{"formula": "GeP", "case": "2D sheet", "xc": "HSE06@PBE", "computed electronic band gap [eV]": 2.3}
{"formula": "Sn₂SiGeS₄Se₄", "sg": "C2, No. 5", "xc": "DFT (r2SCAN)", "computed electronic band gap [eV]": 2.2}
{"formula": "ordered HgS₀.₇₅Te₀.₂₅", "sg": "I4̄2m, No. 121", "case": "I4̄2m-ordered", "xc": "DFT-PBEsol", "computed electronic band gap [eV]": 0.0}
{"formula": "VO₂(R)", "case": "under 6 GPa pressure", "xc": "DFT-PBEsol", "computed electronic band gap [eV]": 0.0, "experiment": "VO2 (phase not stated) at ambient pressure: band gap = 0.6 eV (approximate value)"}
{"formula": "GaCuTe₂", "case": "2D sheet", "xc": "hybrid DFT (HSE06)", "computed electronic band gap [eV]": 0.0}
{"formula": "Cr₄MgO₈", "sg": "F4̄3m, No. 216", "case": "AFM, alternating (001) planes", "xc": "DFT-PBE", "computed electronic band gap [eV]": 0.0}
{"formula": "CoAu₂PtSi₄", "sg": "Pm, No. 6", "xc": "MS2", "computed electronic band gap [eV]": 0.0}
{"formula": "ordered AlSe₀.₆₂₅S₀.₃₇₅", "sg": "P3m1, No. 156", "case": "with the lattice vectors of Ga₈Se₅S₃", "xc": "HSE06@PBE", "computed electronic band gap [eV]": 1.8}
{"formula": "In2GaAlN4", "sg": "P3m1", "case": "P3m1 order with 10% unlike pairs", "xc": "HSE06@PBE", "computed electronic band gap [eV]": 1.3}
{"formula": "PdBe₅", "sg": "F4̄3m, No. 216", "xc": "DFT-PBE", "computed electronic band gap [eV]": 0.0}
{"formula": "YScN2", "sg": "I41/amd", "xc": "LAK", "computed electronic band gap [eV]": 0.7}
{"formula": "AlMn₂LuAs", "sg": "I4mm, No. 107", "xc": "DFT-PBEsol", "computed electronic band gap [eV]": 0.0}
{"formula": "InAg", "sg": "P4/mmm, No. 123", "xc": "revPBE+D3(BJ)", "computed electronic band gap [eV]": 0.0}
{"formula": "ordered ZrSe₀.₅S₀.₅", "sg": "Imm2, No. 44", "xc": "GFN1-xTB (tight binding)", "computed electronic band gap [eV]": 0.0}
{"formula": "hexagonal BN", "case": "(0001) biaxial strain, ε_∥ = +3%, ε_⊥ = 0", "xc": "HSE06@PBE", "computed electronic band gap [eV]": 4.5, "experiment": "unstrained BN (hexagonal, P63/mmc): band gap = 6.5 eV (approximate value)"}
{"formula": "IrRuNa₄O₆", "sg": "C2, No. 5", "case": "under 6 GPa pressure", "xc": "PBE0@PBE", "computed electronic band gap [eV]": 1.7}
{"formula": "ordered Si₀.₅Sn₀.₅", "sg": "R3̄m, No. 166", "xc": "DFT-PBE", "computed electronic band gap [eV]": 0.3}
{"formula": "Hf3ZrO8", "sg": "Amm2", "case": "-1% uniaxial strain along [001]", "xc": "HSE06@PBE", "computed electronic band gap [eV]": 6.4}
{"formula": "sphalerite-type CdSe", "xc": "WC", "computed electronic band gap [eV]": 0.4, "experiment": "band gap = 1.7 eV (sphalerite, 300 K, direct)"}
{"formula": "Al₄CuNiW₂", "sg": "P4/mmm, No. 123", "xc": "WC", "computed electronic band gap [eV]": 0.0}
{"formula": "epsilon-FeSi", "xc": "hybrid DFT (HSE06)", "remark": "doubtful: the step to a band edge, which was taken from another method's bands, may not hold here", "computed electronic band gap [eV]": 1.4, "experiment": "band gap = 0.04 eV (approximate, correlated semiconductor, low-temperature gap)"}
{"formula": "ordered Zn₀.₅Cd₀.₅Te", "sg": "P4̄m2, No. 115", "xc": "DFT-PBEsol", "computed electronic band gap [eV]": 0.8}
{"formula": "TaB₂", "sg": "P6/mmm, No. 191", "case": "with the lattice vectors of VB₂", "xc": "rSCAN", "computed electronic band gap [eV]": 0.0, "experiment": "unstrained TaB2 (P6/mmm): band gap = 0 eV (metallic, no gap)"}
{"formula": "2H-Si", "xc": "SCC-DFTB (tight binding)", "computed electronic band gap [eV]": 1.3, "experiment": "band gap = 1.2 eV (4-layer polytype, optical transmission)"}